Simulation summary

Mn2BeAs2(102) slab (space group P4_2/nmc)
functional: DFT (r2SCAN)
surface energy: 0.62 J/m2

Li4Mg2CdNb2S9 (space group C2/m)
functional: DFT (r2SCAN)
E_f: -1.27 eV atom⁻¹

CuFe2O2F4 (space group P4_2nm)
functional: r2SCAN+U
density ρ: 4.71 g/cc
energy relative to competing phases: 73 meV atom⁻¹

o-trizirconium tetranitride
functional: the learned potential PET-MAD, at its own relaxed structure and not DFT's
volume V after geometry optimisation with a machine-learned force field: 11.85 Å³/atom
ML-potential energy of formation for structures optimised with the same potential: -1.760 eV atom⁻¹
formation energy with respect to competing phases, with relaxations and energies from the same ML interatomic potential: 64 meV atom⁻¹
experiment: Zr3N4 (I-43d): volume = 10.94 Å³/atom (diffraction)

calcium magnesium nitride (CaMg2N2) (space group P-3m1)
functional: DFT (r2SCAN)
E_f: -0.98 eV atom⁻¹

Ti2RhCu2Ge2Si2 (space group P4/nmm)
functional: DFT (r2SCAN)
E_f: -0.46 eV atom⁻¹

GaSiBO5 (space group Pnma)
functional: DFT (r2SCAN)
average volume per atom: 9.4 Å³/atom

ordered CuSn1.5Si0.5N2 (space group R-3m)
functional: r2SCAN+rVV10
net magnetization: 0.00 μB/atom

trirutile zinc antimonate
functional: DFT (r2SCAN)
density ρ: 6.60 g/cc
energy relative to competing phases: -117 meV atom⁻¹
atomization energy per atom: 4.23 eV atom⁻¹
experiment: density = 6.64 g/cm³ (ordonezite)

CrRh2Pt (space group P4/mmm)
functional: DFT (r2SCAN)
net magnetization: 0.00 μB/atom

ZnHf2O5(110) slab (space group Cc)
functional: DFT (r2SCAN)
surface energy: 1.35 J/m2

CuNbO2(CO3) (space group P21)
functional: r2SCAN+rVV10
density ρ: 4.13 g/cc
energy relative to competing phases: 111 meV atom⁻¹
atomization energy per atom: 5.91 eV atom⁻¹

CaY6Co7C7 (space group P4_2/mmc)
functional: DFT (r2SCAN)
E_f: -0.30 eV atom⁻¹

ZrTa3Mn4 (space group Im-3m)
functional: DFT (r2SCAN)
net magnetization: 0.00 μB/atom

ZrNbWN5 (space group P2_1/c)
functional: DFT (r2SCAN)
E_f: -1.06 eV atom⁻¹

GdZn3O4 (space group P2_1/m)
functional: DFT (r2SCAN)
remark: the magnetic order is undecided
net magnetization: 0.00 μB/atom